Simulation summary

SrNbO₃ in No. 127; GGA-PBE; volume 13.4 Å³/atom [experiment: SrNbO3 (Pnma): volume 13.07 Å³/atom (diffraction)]
tetradymite-type Sb₂SeTe₂ in No. 166, -1% (0001) biaxial strain; PBE+D3(BJ); volume 29.4 Å³/atom [experiment: unstrained Sb2SeTe2 (R-3m): volume 30.32 Å³/atom (302 K, diffraction)]
Hg₂Zn₄Se₅Te in No. 156; r²SCAN; volume 25.8 Å³/atom
Na₃Hg in No. 225; PET-OMat-S (machine-learned potential); volume 29.6 Å³/atom
Sn2Sb2Se5 in Cm, -3% uniaxial strain along [100]; SevenNet-0 (machine-learned potential); volume 29.2 Å³/atom
ZrMn₆Al₃As₃ in No. 187; GGA-PBEsol; volume 13.8 Å³/atom
YPdIn in F-43m; LDA; volume 22.9 Å³/atom
HfZrNb₂O₈ in No. 6; MACE-MPA-0 (machine-learned potential); volume 12.7 Å³/atom
NiPd3 in Pm-3m; PET-OMat-S (machine-learned potential); volume 14.3 Å³/atom
In3Al3P5As in P3m1; MACE-MPA-0 (machine-learned potential); volume 24.0 Å³/atom
B₈N₇P in No. 8, under uniaxial strain of +1.6% in the [100] direction; GGA-PBE; volume 6.7 Å³/atom
Ti₂Fe₄SnC in No. 123, -1.2% (100) biaxial strain; LDA; volume 11.0 Å³/atom